Computed values

crystal & symmetry & case & functional & result & measured \\
\hline
VSi$_2$ (vanadium disilicide) & No. 63 & - & DFT-HSE06 & volume per atom 12.8 Å³ per atom & VSi2 (P6422): volume = 12.82 Å³/atom (diffraction) \\
Y$_5$SbP$_4$ & No. 71 & - & DFT-r2SCAN & ΔE$_f$ -1.75 eV/atom & - \\
cubic BAs & F-43m & at 6 GPa & AFQMC & volume per atom 13.1 Å³ per atom & BAs (F-43m) at ambient pressure: volume = 13.63 Å³/atom (diffraction) \\
Cs$_2$SnCl$_2$I$_2$ & No. 139 & +0.8% (100) biaxial strain & DFT (LDA) & lowest zone-center optical phonon frequency (negative if imaginary) 26.25 cm⁻¹ & - \\
Na$_5$LiO$_6$ & No. 8 & - & DFT-PBEsol & highest Γ-point phonon frequency of the simulation cell 859.1 cm⁻¹ & - \\
delta-tungsten mononitride & No. 187 & [0001], [1$\bar{1}$00] shear strain component = +1.5% & DFT-HSE06 & calculated band gap 0.00 eV & - \\
Mg$_2$NiIr & No. 225 & - & DFT-r2SCAN & volume per atom 14.2 Å³ per atom & - \\
L12 TiIr3 & Pm-3m & +2% biaxial strain in the (111) plane & MACE-MPA-0 (machine-learned potential) & E$_{strained}$ − E$_{unstrained}$ 22.09 meV/atom; mean biaxial stress (tension positive) 11.52 GPa & - \\